DFT results

Q: What does r2SCAN give for Co2ZrSi2 (space group I4/mmm)?
A: The V/N is 13 Å3/atom.

Task: estimate the r²SCAN+rVV10 result for Bi4AsTe4Cl (space group C2/m) ((100)-plane biaxial strain: -3%).
Answer: theoretical energy gap 0.0 eV

Task: estimate the PW91 result for hcp Pd.
Answer: V/N 15 Å3/atom
When Pd (Fm-3m) is measured, the volume is 14.75 Å³/atom (diffraction).

Task: estimate the PBEsol result for ordered In0.8Ga0.2As (space group Imm2) (with the lattice vectors of In4GaP5) (remark: doubtful: the gap is so narrow that the bands may be inverted).
Answer: harmonic average of the effective mass of holes over crystal directions 0.051 m0

Q: What does PET-OMAD-S (machine-learned potential) give for Ge (space group P43212)?
A: The V/N is 20 Å3/atom.
Measurements on Ge (P43212) find a volume of 20.45 Å³/atom (diffraction).

Q: What does PBE give for YSc2Al2N5 (space group R3m)?
A: The unit-cell parameter a is 3.142 Å, the lattice parameter c is 38.37 Å, the crystallographic density D_x is 4.598 g/cm³, the average nearest-neighbor distance is 2.197 Å, the shortest Sc–neighbor distance in the first coordination shell is 2.237 Å and the longest center-to-vertex distance in the Sc coordination polyhedron is 2.244 Å.

Task: estimate the MACE-MPA-0 (machine-learned potential) result for Co4NiSi10 (cobalt nickel silicide) (space group C2/m).
Answer: compression modulus 191 GPa

Task: estimate the PET-OMat-S (machine-learned potential) result for intermetallic IrCu2 (space group I4/mmm).
Answer: formation energy 0.1 eV per atom